* cubic BaSiF6 (Fm-3m, no. 225): TASK conduction-band effective mass 0.65 mₑ
* rock-salt CaTe (Fm-3m, no. 225): PBEsol+D3(BJ) cell volume per atom 29.7 Å3/atom [lab value: volume = 31.93 Å³/atom (diffraction)]
* tetragonal Cu2TlAlTe4 (I-42m, no. 121): PET-OMAD-S+D3(BJ) (machine-learned potential) bulk modulus B 55 GPa
* tetragonal Sr2MnSnO6 (I4/m, no. 87), +1.2% biaxial strain parallel to (001): r2SCAN+rVV10 magnetic moment per atom 0.30 μB/atom
* wurtzite MgTe (P6_3mc, no. 186), uniaxially strained by -2% along [11-20]: HLE16 average high-frequency dielectric constant 4.316, direction-averaged n(0) 2.078
* monoclinic Sn2HfGeN4 (Cm, no. 8): SevenNet-0 (machine-learned potential) cell volume per atom 16.0 Å3/atom
* Fe2Al (P-3m1): PBEsol+DMFT maximum long-time d-shell magnetic moment in the paramagnetic phase 1.717 μ_B, largest instantaneous d-shell magnetic moment 2.274 μ_B
* tetragonal MgAg2SiS4 (I-42m, no. 121), P = 2 GPa: SCAN+rVV10 computed band gap 2.06 eV
* tetragonal YLuV2Se8 (I-4, no. 82), -0.75% biaxial strain parallel to (001): HSE computed band gap 0.87 eV
* rhombohedral BaPdCdGa (R3m, no. 160), lattice parameters set to BaPdInGa values: r²SCAN average distance from each atom to its closest neighbor 2.892 Å, average distance from the Cd site to its 6 nearest neighbors 2.829 Å
* A15 Cr3Si: BLYP mean density of states in a window of roughly ±0.2 eV centred on EF 0.746 states/eV per atom
* trigonal Nb2SnSSe5 (P3m1, no. 156): GAM computed band gap 0.00 eV